We ran RPBE on columbite cobalt(II) niobate (remark: of the electrons alone, at long wavelengths) and found that its real part of the refractive index is 2.62 and its optical anisotropy Δn is 0.218.

We ran DFT-PBE on X2-yttrium oxyorthosilicate in No. 15 (remark: of the electrons alone, at long wavelengths) and found that its real part of the refractive index is 1.87 and its optical anisotropy Δn is 0.0269. In the lab, Y2SiO5 (C2/c) shows a refractive index of 1.8 (monoclinic C, single crystal).

When Ba3NiTa2O9 in P-3m1 is calculated with BLYP (remark: of the electrons alone, at long wavelengths), the real part of the refractive index is 2.29 and the optical anisotropy Δn is 0.0102.

When α-dibismuth trimolybdenum dodecaoxide is calculated with DFT (LDA) (remark: of the electrons alone, at long wavelengths), the real part of the refractive index is 2.46 and the optical anisotropy Δn is 0.148.

When ZnGd2BaO5 in No. 62 is calculated with HSEsol (remark: of the electrons alone, at long wavelengths), the real part of the refractive index is 2.04 and the optical anisotropy Δn is 0.0218.

We ran r2SCAN with independent particles and r2SCAN's gap, at long wavelengths on rock-salt lithium hydride (on the r2SCAN structure) and found that its real part of the refractive index is 1.95 and its optical anisotropy Δn is 0.000. Experiment gives it a refractive index of 1.9 (prism indices at 436-589 nm extrapolated to infinite wavelength).

When hardystonite (ZnCa2Si2O7) is calculated with HSE06+D3 (remark: of the electrons alone, at long wavelengths), the real part of the refractive index is 1.67 and the optical anisotropy Δn is 0.00721. As measured, ZnCa2Si2O7 (P-421m) has a refractive index of 1.6624 (hardystonite, at 589 nm, along c).

When cubic perovskite rubidium cobalt trifluoride (on the r2SCAN+U structure) is calculated with r2SCAN+U with independent particles and G0W0's gap, at 589 nm, the real part of the refractive index is 1.53 and the optical anisotropy Δn is 0.00112. In the lab, it shows a refractive index of 1.511 (at 589 nm).

We ran DFT-PBE on orthorhombic YFeO3 in Pnma (remark: of the electrons alone, at long wavelengths) and found that its real part of the refractive index is 3.39 and its optical anisotropy Δn is 0.206. Measurements on it find a size of the birefringence of 0.034 (single crystal, n_a - n_b, light along c, wavelengths 1100-1800 nm; later compensator data somewhat smaller, polarization rotation spectrum).

We ran DFT-PBE on Ba2TiGe2O8 (barium titanium germanate) in No. 35 (remark: of the electrons alone, at long wavelengths) and found that its real part of the refractive index is 1.86 and its optical anisotropy Δn is 0.0443.

We ran PBE0 on BaGa2Ge2O8 in P21/c (remark: of the electrons alone, at long wavelengths) and found that its real part of the refractive index is 1.65 and its optical anisotropy Δn is 0.0220.

We ran B3LYP on trirutile zinc tantalate (remark: of the electrons alone, at long wavelengths) and found that its real part of the refractive index is 2.18 and its optical anisotropy Δn is 0.0811.

We ran r2SCAN+D3 on AgI (silver monoiodide) in No. 216 (remark: of the electrons alone, at long wavelengths) and found that its real part of the refractive index is 2.17 and its optical anisotropy Δn is 0.000. In experiments on it, the refractive index is 2.22 (sphalerite, at 589 nm). In experiments on AgI (iodyrite, P63mc), the size of the birefringence is 0.01 (single crystal, at 589 nm).

We ran r2SCANh on BN in F-43m (remark: of the electrons alone, at long wavelengths) and found that its real part of the refractive index is 2.09 and its optical anisotropy Δn is 0.000. In experiments on it, the refractive index is 2.097 (cubic, at 712.5 nm, 300 K). In experiments on BN (hexagonal layered (hBN), P63/mmc), the size of the birefringence is 0.9 (single crystal, at 250 nm, optically negative, imaging spectroscopic ellipsometry).

When diamond cubic elemental silicon in No. 227 (on the r2SCAN structure) is calculated with r2SCAN with independent particles and HSE06's gap, at long wavelengths, the real part of the refractive index is 3.26 and the optical anisotropy Δn is 0.000. Measurements on Si (Fd-3m) find a refractive index of 3.5 (mid-infrared).

When LaPO4 (lanthanum(III) phosphate) in No. 14 is calculated with HSE06+D3 (remark: of the electrons alone, at long wavelengths), the real part of the refractive index is 1.79 and the optical anisotropy Δn is 0.0551. In experiments on it, the refractive index is 1.84 (monazite, at 589 nm, greatest principal value).

When BaNd2Ti3O10 in P21/m (on the r2SCAN+D4 structure) is calculated with DFT-r2SCAN (remark: it relaxed far from the starting structure; of the electrons alone, at long wavelengths), the real part of the refractive index is 2.21 and the optical anisotropy Δn is 0.0867.

When rock-salt calcium monoselenide in No. 225 is calculated with revPBE (remark: of the electrons alone, at long wavelengths), the real part of the refractive index is 2.34 and the optical anisotropy Δn is 0.000. As measured, it has a refractive index of 2.274 (B1, at 589 nm).

When Ca4PrO(BO3)3 in Cm is calculated with DFT-HSE06 (remark: of the electrons alone, at long wavelengths), the real part of the refractive index is 1.70 and the optical anisotropy Δn is 0.0323.

We ran r2SCAN with independent particles and HSE06's gap, at long wavelengths on chalcopyrite CuGaS2 in I-42d (on the r2SCAN structure) and found that its real part of the refractive index is 2.58 and its optical anisotropy Δn is 0.0160. Measurements on CuGaS2 (I-42d) find a refractive index of 2.67 (chalcopyrite) and a size of the birefringence of 0.0057 (ne < no).

We ran DFT-r2SCAN on zinc-blende BP in F-43m (on the r2SCAN+D4 structure) (remark: of the electrons alone, at long wavelengths) and found that its real part of the refractive index is 2.96 and its optical anisotropy Δn is 0.000. Experiment gives BP (F-43m) a refractive index of 3.1 (zincblende, visible range).

We ran BLYP on B1 strontium monosulfide (remark: of the electrons alone, at long wavelengths) and found that its real part of the refractive index is 2.11 and its optical anisotropy Δn is 0.000. In experiments on it, the refractive index is 2.107 (at 589 nm, 298 K).

We ran r2SCAN+D3 on rhombohedral Sb2Te3 in R-3m (remark: of the electrons alone, at long wavelengths) and found that its real part of the refractive index is 6.19 and its optical anisotropy Δn is 1.64. In experiments on Sb2Te3 (R-3m), the refractive index is 9 (trigonal).

When Ba3Cr2O8 (barium chromate(V)) in No. 166 is calculated with PBEsol+U (remark: of the electrons alone, at long wavelengths, on the crystal relaxed again in that, with a U of 2.8 eV on Cr), the real part of the refractive index is 2.29 and the optical anisotropy Δn is 0.0975.

When montebrasite (LiAlPO5H) is calculated with revPBE (remark: of the electrons alone, at long wavelengths), the real part of the refractive index is 1.65 and the optical anisotropy Δn is 0.0317. Experimentally, it has a refractive index of 1.648 (at 589 nm, greatest principal value).

We ran DFT-r2SCAN on fluorite-type plumbous fluoride (remark: of the electrons alone, at long wavelengths) and found that its real part of the refractive index is 1.78 and its optical anisotropy Δn is 0.000. Experimentally, PbF2 (Fm-3m) has a refractive index of 1.7722 (at 550 nm, 293 K).

We ran DFT-HSE06 on orthorhombic holmium ferrite (remark: of the electrons alone, at long wavelengths) and found that its real part of the refractive index is 2.23 and its optical anisotropy Δn is 0.0531. Experiment gives it a size of the birefringence of 0.042 (orthorhombic perovskite, at 633 nm).

When PrScO3 (praseodymium scandium oxide) in No. 62 is calculated with revPBE (remark: of the electrons alone, at long wavelengths), the real part of the refractive index is 2.21 and the optical anisotropy Δn is 0.0602. In the lab, PrScO3 (Pnma) shows a refractive index of 2.15 (film, at 400 nm, ellipsometry).

When galena (lead monosulfide) is calculated with B3LYP (remark: of the electrons alone, at long wavelengths), the real part of the refractive index is 3.44 and the optical anisotropy Δn is 0.000. When it is measured, the refractive index is 4.3 (at 632 nm, 298 K).

We ran r2SCAN+rVV10 with independent particles and HSE06's gap, at long wavelengths on orthorhombic copper metagermanate in No. 51 (on the r2SCAN+rVV10 structure) and found that its real part of the refractive index is 1.89 and its optical anisotropy Δn is 0.156.

When rutile SnO2 in P42/mnm is calculated with r2SCANh (remark: of the electrons alone, at long wavelengths), the real part of the refractive index is 1.97 and the optical anisotropy Δn is 0.0900. As measured, it has a refractive index of 2 (at 589 nm) and a size of the birefringence of 0.096 (cassiterite, at 589 nm, mean value, natural mineral).

We ran DFT-r2SCAN on orthorhombic germanium(II) selenide (on the r2SCAN+D4 structure) (remark: of the electrons alone, at long wavelengths) and found that its real part of the refractive index is 3.49 and its optical anisotropy Δn is 0.190. In the lab, it shows a refractive index of 4.25 (at 589 nm).